Simulation summary

BiSbS3 in C2/m, sheet, 2 layers by GGA-PBEsol → calculated band gap 0.75 eV
Rh₂S₃, (0001)-cut slab, around 8 angstroms thick, outermost rhodium swapped out for indium by HSE06@PBE → ionization energy 6.06 eV
FePt in R-3m, (11-20) surface, 6.7 Å film by PET-OMat-S (machine-learned potential) → surface energy 2.10 J/m2
InAgAu₃ in P3m1, #156 by PET-OMat-S (machine-learned potential) (remark: without LO-TO splitting) → top optical phonon 140 cm-1
Ga₃In₃AsP₂Sb₃ in Pm, #6 by GGA-PBEsol → energy of formation -0.14 eV/atom
rock salt BaTe, (110) surface, 19.7 Å slab by r²SCAN → ionization energy 4.08 eV; vs observed: BaTe (cubic, Fm-3m): ionisation energy = 4.8 eV (298 K, photoelectric threshold)
MnFeNi2 in Pmmm, (110) surface, 8.3 Å film by optB88-vdW → net moment 1.97 μB/atom
B1 PbS by PW91 → volume 27.0 Å³/atom; vs observed: volume = 25.86 Å³/atom (120 K, diffraction)
NbFeO₄ in Cmmm, #65, Cl-for-O substitution (Cl_O) (next to 2 Fe and 1 Nb), in-plane biaxial strain of +2%, (001)-oriented ({001} in the tetragonal setting), 1 of 16 sites doped by GGA-PBE (remark: not the ground state; doubtful: it includes the strain energy of another functional's geometry) → substitution energy 1.93 eV
MnGaGe in P4/nmm, (100) surface, 9.9 Å film by GGA-PBEsol → density of states within about 0.2 eV of the Fermi level 0.486 states/eV per atom, spin polarisation near the Fermi level -16.05 %, largest spin moment on one atom 2.808 μB
cubic perovskite MgRbF₃, neutral Rb-site vacancy (V_Rb), supercell of 35 atoms by GGA-PBE → net spin moment of the cell 1 μB, largest spin moment on one atom 0.055 μB
BiPd₄Sr₂AsP₂ in Amm2, #38 by SevenNet-0 (machine-learned potential) → shear modulus (Hill average) 15.95 GPa, Young's modulus (Hill average) 44.81 GPa, highest zone-centre vibration of the computed cell 263.4 cm⁻¹, Poisson's ratio (Hill average) 0.404, longitudinal speed of sound in a polycrystal 3.648 km/s, transverse speed of sound in a polycrystal 1.463 km/s
Ti₂SrBaO₆ in P4/mmm, #123 by r²SCAN → lattice constant a 5.590 Å, lattice constant c 3.947 Å, density 5.609 g/cm³, mean distance to the nearest neighbour 2.137 Å, mean distance from Ti to its 6 nearest neighbours 1.976 Å
InGa3Al2N6 in P3m1, Mn substituting for Al (site 2 of 2), 1 in 6 by GGA-PBEsol → substitution energy 3.45 eV
gamma-PbCsI₃, (010) surface, 4.9 Å slab by HSEsol → calculated band gap 3.81 eV
Zr₂SeS₃, 2D slab by GGA-PBE → hole mass (harmonic mean over directions) 0.235 m_e
cristobalite-type BAsO₄ in I-4, #82, Ge-for-As substitution (Ge_As), site fraction 1/5 by GGA-PBEsol → lattice constant a 4.523 Å, lattice constant c 6.884 Å, change in volume per atom 1.099 %
SnCdTe₂ in R-3m, #166, (11-20) surface, 6.7 Å slab by DFT-LDA (remark: doubtful: it includes the strain energy of another functional's geometry) → surface energy 0.52 J/m2
zinc-blende AlAs in F-43m, (110) surface, 18.2 Å film by MS2 → ionization energy 5.62 eV; vs observed: AlAs (F-43m): ionisation energy = 6 eV
Hf5Zr2N7 in R-3m by PET-OMAD-S (machine-learned potential) → bulk modulus 257 GPa
4H-SiC, (10-10) surface, 5.3 Å thick hydrogen-passivated film by HSE06@PBE → calculated band gap 4.21 eV; vs observed: bulk SiC (4H, P63mc): band gap = 3.26 eV (indirect)
PdNiGe2 in Pmn21, (100) surface, 5.3 Å film by GGA-PBE → mean distance to the nearest neighbour 2.384 Å, distance between the film's outermost nuclei 3.584 Å, shortest distance between two atoms 2.332 Å
RuScGe in P-62m, #189, (10-10) surface, 11.9 Å slab by r²SCAN → calculated band gap 0.00 eV
B2 AlCo, (110) surface, 8.0 Å slab by DFT-LDA (remark: doubtful: it includes the strain energy of another functional's geometry) → surface energy 2.56 J/m2